| compound | symmetry | system | functional | remark | result | measured |
|---|---|---|---|---|---|---|
| orthorhombic GdLuAcO3N | Pnma | - | DFT-HSE06 | - | computed minimum direct energy gap 2.52 eV; computed band-gap energy (incl. SOC) 2.50 eV | - |
| tetragonal YScAl | I4/mmm | - | DFT-r2SCAN | - | total magnetic moment per atom 0.00 μ_B/atom | - |
| monoclinic LaMoN3 | C2/c | (110) face | DFT-r2SCAN | - | valence band maximum below the vacuum level 4.94 eV | - |
| Pb8Ti15MoO40 | Cm | - | r2SCANh | - | total magnetic moment per atom 0.00 μ_B/atom | - |
| cubic Mn2As | P-43m | elements: metals | DFT-r2SCAN | another defect is cheaper | minimum site-exchange energy of two unlike atoms 3.07 eV | - |
| trigonal NaScZr2S6 | P-31m | - | DD-r2SCANH with spin-orbit coupling | - | Eg^dir − Eg (DD-r2SCANH) 0.65 eV | - |
| tetragonal CaGeO3 | I41/a | - | DFT-r2SCAN | - | G 67 GPa; elastic modulus (E) 172 GPa | CaGeO3 (perovskite, Pnma): shear modulus 109 GPa (isotropic aggregate value) |
| TaTe2 | P21/m | - | r2SCAN+D4 | - | computed bandgap energy 0.00 eV | TaTe2 (C2/m): band gap 0 eV (metallic, no gap) |
| trigonal Cr3TiS6 | P-31c | (11-24) face | PET-MAD, on structures that it relaxed and DFT didn't | on (11−24), C next to Cr, H to S | MLIP activation barrier Ea for CH4 dissociation from the gas phase at MLIP-optimized geometries 1.28 eV; dissociation barrier of adsorbed CH4 (MLIP, on MLIP-relaxed structures) 1.63 eV; CH4 dissociation TS energy from a machine-learning potential on structures it optimized 1.28 eV; MLIP energy of adjacent coadsorbed CH4 fragments (MLIP-relaxed structures) 0.89 eV | - |
| triclinic BiMg2HgAl5Te9 | P1 | - | r2SCAN+rVV10 | - | density 5.00 g/cm3; decomposition energy ΔEd (compound minus competing phases) 34 meV per atom; cohesive energy per atom 3.23 eV per atom | - |
| trigonal AsI3 | P-3 | - | r2SCAN+rVV10 | - | total magnetic moment per atom 0.00 μ_B/atom | - |
| triclinic Ta6Ru7 | P-1 | (001) face, slab: large | RPBE | - | DFT (RPBE) adsorption energy for H* -0.29 eV | - |
| cubic Li2MgCl4 | Fd-3m | (100) face | r2SCAN+rVV10 | - | surface energy 0.38 J/m2 | - |
| rhombohedral Al32O45 | R32 | - | DFT-r2SCAN | - | density 3.88 g/cm3; decomposition energy ΔEd (compound minus competing phases) 47 meV per atom; cohesive energy per atom 6.33 eV per atom; DOS at the Fermi level 0.01 per eV per atom | - |
| orthorhombic AuVO3 | Pnna | - | r2SCAN+U | - | ΔEf -1.55 eV per atom | - |
| orthorhombic Ag2PbP2 | Cmcm | NSP calculation | DFT-r2SCAN | - | ΔEf 0.06 eV per atom | - |
| HfTi2CN2 | P3m1 | - | DFT-r2SCAN | - | density 8.30 g/cm3; decomposition energy ΔEd (compound minus competing phases) 63 meV per atom; cohesive energy per atom 7.12 eV per atom; DOS at the Fermi level 0.37 per eV per atom | - |
| CaGd2ThS6 | Pmn21 | - | DFT-HSE06 | - | computed bandgap energy 1.32 eV | - |
| tetragonal Zr6CuAu2 | I4/mmm | - | DFT-r2SCAN | - | G 47 GPa; elastic modulus (E) 125 GPa | - |
| tetragonal Zn2SnGeP4 | I-4 | - | DFT-r2SCAN | - | ΔEf -0.28 eV per atom | - |
| orthorhombic Sc3IrO | Cmcm | - | DFT-r2SCAN | - | total magnetic moment per atom 0.00 μ_B/atom | - |
| tetragonal CsCuMgTe2 | I-4m2 | - | DFT-r2SCAN | - | density 4.97 g/cm3; decomposition energy ΔEd (compound minus competing phases) 13 meV per atom; cohesive energy per atom 3.07 eV per atom | - |
| hexagonal Ta2NbB6 | P6/mmm | - | DFT-r2SCAN | - | compression modulus 310 GPa | - |
| monoclinic CuCdGaS3 | Cm | - | DFT-r2SCAN | - | G 28 GPa; elastic modulus (E) 74 GPa | - |